B3LYP gives Ba2V2Te2O11 (P21/m, #11) a calculated band gap of 5.00 eV.
hybrid DFT (HSE06) gives tetragonal perovskite barium titanium oxide (on the r2SCAN structure) a calculated band gap of 3.31 eV. Measurements on BaTiO3 (P4mm) find a band gap of 3.2 eV (undoped).
hybrid DFT (HSE06) gives α-germanium(II) sulfide a calculated band gap of 1.73 eV. When it is measured, the band gap is 1.6 eV.
QSGW with the vertex gives chalcopyrite silver aluminium telluride (on the r2SCAN+rVV10 structure) a calculated band gap of 2.45 eV. Experiment gives it a band gap of 2.27 eV (chalcopyrite, 300 K).
TASK gives Ag2GeS3 (Cmc21, #36) (on the r2SCAN structure) a calculated band gap of 1.54 eV. When it is measured, the optical gap is 2.04 eV (extrapolated as for an indirect gap, at an unstated temperature, by diffuse reflectance, on a polycrystalline sample).
G₀W₀@HSE06 gives NaInTe2 (I4/mcm, #140) (on the r2SCAN+rVV10 structure) a calculated band gap of 1.79 eV.
MS2 gives CaMg2Bi2 (P-3m1) a calculated band gap of 0.58 eV.
hybrid DFT (HSE06) gives alpha-beryllium dichloride (Ibam, #72) a calculated band gap of 7.64 eV.
r2SCAN+rVV10 predicts that spinel iron(II) chromite has a calculated band gap of 0.70 eV. Measurements on FeCr2O4 (Fddd) find a band gap of 2.5 eV (single crystal, 10 K, optical conductivity onset from reflectivity).
SCAN gives olivine-type cadmium orthogermanate a calculated band gap of 1.59 eV. Measurements on Cd2GeO4 (Pnma) find an optical gap of 3.15 eV (taken as an indirect transition, at an unstated temperature, from photoelectrolysis spectra).
r2SCAN+rVV10 gives K4Ge(P2S6)2 (C2/c, #15) a calculated band gap of 2.44 eV. Experimentally, K4Ge(P2S6)2 (monoclinic) has a band gap of 3.0 eV (single crystal).
G₀W₀@HSE06 gives AgTaO3 (R3c) (on the r2SCAN structure) a calculated band gap of 3.97 eV.